AgGaAl (space group P3m1, No. 156); r2SCAN; volume: 16.7 Å³ per atom
rock-salt TlCl (space group Fm-3m); r2SCAN+rVV10; volume: 32.2 Å³ per atom [expt.: TlCl (Pm-3m): volume = 29.68 Å³/atom (diffraction)]
YCo3 (space group R-3m, No. 166); r2SCAN; volume: 14.7 Å³ per atom [expt.: volume = 14.77 Å³/atom (diffraction)]
C10H18N2O2 (space group P-1, No. 2); r2SCAN+rVV10; volume: 8.5 Å³ per atom
YZn2Al (space group Cmcm, No. 63); r2SCAN; volume: 19.3 Å³ per atom
AgInGa11 (space group C2/m, No. 12); r2SCAN; volume: 19.5 Å³ per atom
Na3MnF7 (space group Cm); r2SCAN+U; volume: 12.9 Å³ per atom
CaCu (space group P63/mmc, No. 194); r2SCAN+rVV10; volume: 26.2 Å³ per atom
NbNi15Al4 (space group P4/mmm, No. 123); r2SCAN; volume: 11.2 Å³ per atom
perovskite barium hafnium sulfide; r2SCAN; volume: 24.5 Å³ per atom
Cs2VBr4F2 (space group C2/m, No. 12); r2SCAN+U+rVV10; volume: 29.1 Å³ per atom
HgZnCr2O8 (space group P-3m1, No. 164); r2SCAN; volume: 13.6 Å³ per atom
Sr2NpZrO6 (space group C2/m, No. 12); r2SCAN; volume: 14.9 Å³ per atom
SrIrAl9 (space group P63/mmc, No. 194); r2SCAN; volume: 18.6 Å³ per atom
Y6Ag5Au (space group Cmmm, No. 65); r2SCAN; volume: 23.6 Å³ per atom
Nb2MoRu5B2 (space group P4/mbm, No. 127); r2SCAN; volume: 13.1 Å³ per atom